{"formula": "Th₃CsSb₄", "sg": "R3̄m", "xc": "DFT (r2SCAN)", "average volume per atom [Å³/atom]": 37}
{"formula": "ZnSc2Ga2O7", "sg": "R3m", "xc": "DFT (r2SCAN)", "shear elastic modulus [GPa]": 76, "modulus of elasticity [GPa]": 201}
{"formula": "IrLiSe₂", "sg": "P6₃/mmc", "xc": "DFT (r2SCAN)", "average volume per atom [Å³/atom]": 19}
{"formula": "MoS₂ containing 10^16.8 Nb atoms/cm³, grown at 675 °C and anion richness 0.1 (0 = anion-poor, 1 = anion-rich)", "xc": "VASP (PBEsol)", "remark": "in holes, at the solubility limit", "base-10 logarithm of the doping limit per cm³": 20.03}
{"formula": "ZrO₄Te", "sg": "P2₁/c", "xc": "r²SCAN+D4", "net magnetic moment μ [μ_B/atom]": 0.0}
{"formula": "defect chalcopyrite ZnGa2Se4", "sg": "I-4", "xc": "r²SCAN+rVV10", "E_f [eV atom⁻¹]": -0.8}
{"formula": "beta-zirconium chloronitride", "xc": "HSE06+D3", "calculated energy gap [eV]": 2.7, "experiment": "band gap 3.0 eV"}
{"formula": "GaN (Zn knock-on, strain +0.8%)", "xc": "PBEsol Born-Oppenheimer dynamics with relativistic knock-on kinematics", "minimum incident electron energy to displace an atom [keV]": 298}
{"formula": "L21 InAu₂La", "case": "(100)-oriented surface", "xc": "DFT-PBE", "work function [eV]": 4.1}
{"formula": "NiAcGe₂", "sg": "Cmcm", "xc": "DFT (r2SCAN)", "average volume per atom [Å³/atom]": 21}
{"formula": "CuS2", "sg": "Pa-3", "xc": "DFT (r2SCAN)", "E_f [eV atom⁻¹]": -0.2}
{"formula": "Bi in Si(001) under +1.5% strain exposed to Br at Δμ_Br = −0.4 eV", "xc": "VASP (PBE)", "surface free energy [J/m²]": 0.678, "chemical potential Δμ at clearing [eV]": -0.963, "average surface stress [N/m]": -0.0502, "distance to the nearest boundary in the phase diagram [eV]": 0.52, "segregation energy ΔE_seg [eV]": -1.96}
{"formula": "Ta₃ZrC₄", "sg": "R3̄m", "xc": "DFT (r2SCAN)", "E_f [eV atom⁻¹]": -0.8}
{"formula": "thorium oxide selenide", "sg": "P4/nmm", "xc": "r²SCAN+rVV10", "net magnetic moment μ [μ_B/atom]": 0.0}
{"formula": "Zn₄MgCl₁₀", "sg": "R3̄m", "xc": "r²SCAN+rVV10", "ρ [g/cm3]": 3.35, "energy above the convex hull of competing phases [meV atom⁻¹]": 14, "cohesive energy per atom [eV atom⁻¹]": 3.01}
{"formula": "YLiO₂", "sg": "Pnma", "xc": "hybrid DFT (HSE06)", "calculated energy gap [eV]": 6.3}